Simulation summary

FeN4Ru [#18] by DFT (PBEsol) → volume per atom 8.1 A^3/atom
Co3Pd [#59] by hybrid DFT (HSE06) → magnetic moment per atom 1.59 Bohr magnetons per atom
GaBSi4P2 [I-4] by WC → calculated band gap Eg 0.20 eV
AgNaIn2Te4 [I-42m] by MS2 (remark: doubtful: it includes the strain energy of another functional's geometry) → E_form -0.39 eV/atom
C10H8N2O2Te [#2] by PBEsol+D3(BJ) (remark: doubtful) → harmonic mean of the directional hole effective masses 2.100 m_e
Hf2W2SSe7 [P3m1] by hybrid DFT (HSE06) (remark: doubtful: it includes the strain energy of another functional's geometry) → E_form -0.86 eV/atom
BaO3V [#11] by DFT (PBEsol) → Hill shear modulus 32.51 GPa, VRH Young's modulus 85.64 GPa, largest on-site spin moment 0.767 Bohr magnetons, ν_VRH 0.317, longitudinal wave speed cL in a polycrystal 5.079 km s⁻¹, aggregate shear-wave velocity VS 2.629 km s⁻¹
BCaCuPt3 [#191] by SevenNet-0 (machine-learned potential) (remark: without LO-TO splitting) → highest phonon wavenumber at q = 0 (without LO–TO splitting) 488 cm⁻¹
CrB-type vanadium monoboride [#63], -1.5% uniaxial strain along [010] by mBEEF → density of electronic states g(E) within roughly 0.2 eV on either side of the Fermi level 0.275 states/eV per atom, mean Fermi speed 4.000 10⁵ m/s, strain-induced change in total energy 4.179 meV/atom, uniaxial stress σ (positive in tension) -10.91 GPa
LaNd2SnO [P4/mmm], +2% biaxial strain in the (001) plane by PET-OMat-S (machine-learned potential) → volume per atom 25.5 A^3/atom
Fe7O12Si2 [#15] by HISS → magnetic moment per atom 1.43 Bohr magnetons per atom
C8H10N2O6 [#1] by r2SCAN+D3(BJ) → cell length a 4.832 Å, b lattice parameter 5.325 Å, lattice parameter c 9.414 Å, crystallographic density Dx 1.643 g cm⁻³, mean nearest-neighbour distance 1.101 Å, shortest bond length from H to its first coordination sphere 0.979 Å; vs experimental value: a = 4.918, b = 5.49, c = 9.532 Å (293 K, X-ray diffraction, on the paper's own axes)
Cr3Ge [Fm-3m], -1% biaxial strain in the (111) plane by TASK → calculated band gap Eg 0.00 eV; vs experimental value: unstrained Cr3Ge (A15, Pm-3n): band gap 0 eV (a metal, no gap)
Ga2GeN4Zn [#121] by N12 → elastic modulus C33 273.0 GPa, elastic modulus C44 154.0 GPa, ν_VRH 0.259, longitudinal wave speed cL in a polycrystal 7.301 km s⁻¹, aggregate shear-wave velocity VS 4.164 km s⁻¹, Debye temperature from elastic constants 615.5 K
CFe7InN [#131] by DFT (r2SCAN) (remark: doubtful: it includes the strain energy of another functional's geometry) → ΔE vs. F-43m order 0.531 meV/atom
AlRuTa [#38] by DFT (r2SCAN) → volume per atom 15.4 A^3/atom